## titanium manganese telluride TiMnTe4 (C2/m, no. 12), at p = 8 GPa
hybrid DFT (HSE06) results
total magnetic moment per atom: 0.56 Bohr magnetons per atom

## Sr5Bi2OSe (P4/mmm, no. 123)
WC results
calculated Eg: 0.80 eV

## lead hafnium zirconium oxide Pb2HfZrO6 (Fm-3m, no. 225), at the lattice parameters of Pb2HfTiO6
HISS results
calculated lowest direct bandgap: 4.032 eV
mh* (harmonic average over directions): 0.429 m₀

## C18H4F4N4S4 (P-1, no. 2), at p = 3 GPa
r2SCAN+rVV10 results
remark: doubtful
electron band mass: 1.40 m₀

## silver magnesium tin sulfide Ag2MgSnS4 (I-42m, no. 121)
MS-PBEl results
electron band mass: 0.19 m₀

## BaAg2TlSe4 (I-42m)
PET-OMAD-S (machine-learned potential) results
remark: without LO-TO splitting
highest-frequency Γ mode without LO–TO splitting: 190 cm^-1

## NaAgGaBO4 (I-4, no. 82)
DFT (r2SCAN) results
cell parameter a: 4.874 Å
c: 7.366 Å
mass density: 5.226 g/cc
nearest-neighbor distance averaged over all atoms: 1.749 Å

## intermetallic Cu3AgAl3 (P1, no. 1), ordered P1 structure with 42% unlike-atom pairs
r2SCAN+SOC results
density of states within about 0.4 eV of the Fermi energy: 0.262 states/eV per atom

## Sc3Mn2Pd (P4/mmm)
PBEsol+SOC results
total magnetic moment per atom: 0.56 Bohr magnetons per atom

## In4Al2NAs5 (P3m1, no. 156)
DFT-PBEsol results
compression modulus: 66 GPa

## intermetallic Co5PtCu (I4mm, no. 107)
DFT-PBEsol results
density of states within about 0.2 eV of the Fermi energy: 1.023 states/eV per atom
spin polarisation near the Fermi level: -65.82 %
maximum site-projected spin moment: 1.722 μB

## cyanogen (Pbca, no. 61), at p = 1 GPa
r2SCAN+D3(BJ) results
electron band mass: 1.80 m₀

## PbGe2Cl6 (C2/m, no. 12), -2% [100] uniaxial strain
LMBJ results
calculated lowest direct bandgap: 4.005 eV

## lanthanum scandium oxide LaSc3O6 (R-3, no. 148)
DFT-PBEsol results
median optical transition energy E_med: 7.685 eV

## intermetallic Ta8Ni3Pt (I4122, no. 98)
EAM (force field) results
G_Hill: 52.06 GPa
polycrystalline Young's modulus (Hill): 141.5 GPa
largest normal-mode wavenumber at the simulation cell's Brillouin-zone center: 284.2 cm^-1
energy relative to the ordered P422 structure: 5.363 meV atom⁻¹
ν_VRH: 0.359
longitudinal acoustic velocity (polycrystalline average): 3.882 km/s

## zirconium dichloride (Fmm2, no. 42)
r2SCAN+D3(BJ) results
mean atomic volume: 21.7 A^3/atom
expt.: ZrCl2 (R3m): volume = 21.33 Å³/atom (diffraction)

## LiNiO6I (P312, no. 149)
TASK results
remark: doubtful
mh* (harmonic average over directions): 3.033 m₀

## Pd2NiSn (P4/nmm)
vdW-DF-C09 results
calculated Eg: 0.00 eV

## zirconium molybdate (P-3m1, no. 164), +2% [11-20] uniaxial strain, lateral dimensions fixed
rev-vdW-DF2 results
electron band mass: 0.85 m₀

## C12H10Cl2HgN2O4 (P-1, no. 2), biaxial ε∥ = -4.5%, (001) plane
r2SCANh results
calculated lowest direct bandgap: 3.475 eV

## Hf2ReS5Te (Cm, no. 8)
r2SCAN+D3(BJ) results
mean atomic volume: 21.3 A^3/atom

## intermetallic RhLi7 (Fm-3m, no. 225)
PET-MAD-S 1.6 (machine-learned potential) results
mean atomic volume: 15.3 A^3/atom

## Ba2ZrGeO6 (P4/mmm, no. 123), ordered P4/mmm structure with 67% unlike-atom pairs
DFT (r2SCAN) results
energy relative to the ordered Fm-3m structure: 31.26 meV atom⁻¹

## NbVS2Se2 (P-3m1, no. 164), NM calculation
rVV10 results
mean atomic volume: 20.2 A^3/atom